formula  space group  system  method  remark  result  experimental value
MgGeN2  R3m  -  MACE-MPA-0 (machine-learned potential)  without LO-TO splitting  highest Γ-point phonon frequency 783 1/cm  -
YCuOS  Pmm2  at 15 GPa  PBEsol  -  cell volume per atom 14.7 Å³ per atom  -
CuSbSe2  R3m  at 2 GPa  PBE  -  lattice parameter a 4.067 Å; unit-cell parameter c 21.43 Å; density ρ 5.571 g/cm3; average nearest-neighbor distance 2.496 Å; minimum distance from Cu to its nearest neighbors 2.364 Å; largest Cu–ligand distance in the first coordination shell 2.484 Å  -
Sr3ZrHf2O9  P4/mmm  biaxially strained by +3% in the (001) plane  PBE0@PBE  -  theoretical band gap 5.89 eV  -
Mg3Zn2O5  R-3m  +1.5% strain applied along the [0001] axis  LDA  -  theoretical minimum direct band gap 1.971 eV  -
In4TeSeS2  P3m1  -  PBE+D3(BJ)  -  single-crystal elastic constant C33 34.53 GPa; single-crystal elastic constant C44 9.80 GPa; Poisson's ratio from the Hill-averaged bulk and shear moduli 0.274  -
YScInN3  P3m1  -  PW91  -  effective mass of electrons 0.48 m0  -
ZrTi2PdSi4  Pm  -3% uniaxial strain along [010]  PBEsol  -  largest Ti–ligand distance in the first coordination shell 2.891 Å; average transverse strain 1.277 %  -
TiTe2  -  sheet, +2.4% biaxial strain in its plane  r2SCAN  -  electronic density of states near the Fermi level (within about 0.2 eV) 0.353 states/eV per atom  -
CaAl2Si2-type BaCd2As2  P-3m1  -  HSE06@PBE  -  theoretical minimum direct band gap 0.699 eV  band gap 0.73 eV (powder, photoluminescence)
LaBiAl2O6  R32  -  HSE06@PBE  -  theoretical band gap 3.96 eV  -
Mn2NiGaN  P4/mmm  applied [001]–[100] shear of +1.8%  PBEsol  -  average nearest-neighbor distance 2.022 Å; minimum distance from N to its nearest neighbors 1.857 Å; largest N–ligand distance in the first coordination shell 1.913 Å  -
HfGeO4  Cmmm  -  PBEsol  -  E_f -2.65 eV per atom  -
Ba3Ti2SnO9  Pmm2  -  rigid-ion Morse (force field)  doubtful  frequency of the lowest Γ-point optical mode (negative values denote imaginary frequencies) 95.92 1/cm  -
Pb2HfTiO6  Amm2  -  PBE  -  E_f -2.46 eV per atom  -
NaLiClBr  R3m  -2.25% strain applied along the [0001] axis  PBE  -  low-frequency dielectric constant 12.2  -
PbZnSe2  P3m1  -  PET-OMAD-S (machine-learned potential)  -  cell volume per atom 29.1 Å³ per atom  -
SnSi2C3  I-4m2  biaxially strained by +2.4% in the (001) plane  HSE06@PBE  -  theoretical minimum direct band gap 2.598 eV  -
Hf2Zr2N3  R3m  -  PET-OMAD-S (machine-learned potential)  -  frequency of the lowest Γ-point optical mode (negative values denote imaginary frequencies) 73.64 1/cm  -
Mo3Ru6Co  P3m1  biaxially strained by -0.75% in the (0001) plane  PBEsol  -  relative change in the (0001) interplanar spacing 0.513 %  -
Hg4ZnSeTe4  R3m  -  PBEsol  -  lattice parameter a 4.498 Å; unit-cell parameter c 55.12 Å; density ρ 7.518 g/cm3; average nearest-neighbor distance 2.716 Å  -
Ru3HgC  Pm-3m  lattice fixed to that of Fe3HgC  PBE  -  frequency of the lowest Γ-point optical mode (negative values denote imaginary frequencies) 88.80 1/cm  -
Hf2ZrNbO8  Pmm2  biaxially strained by +0.75% in the (001) plane  PBE  -  theoretical band gap 0.00 eV  -
anatase HfO2  -  -  optB88-vdW  -  theoretical band gap 4.54 eV  HfO2 (phase not stated): band gap 5.8 eV (approximate)